NbIrSn (F-43m): theory against experiment

Lattice constant a. Calculations give 6.204 Å with r²SCAN. Experiment gives 6.178 Å.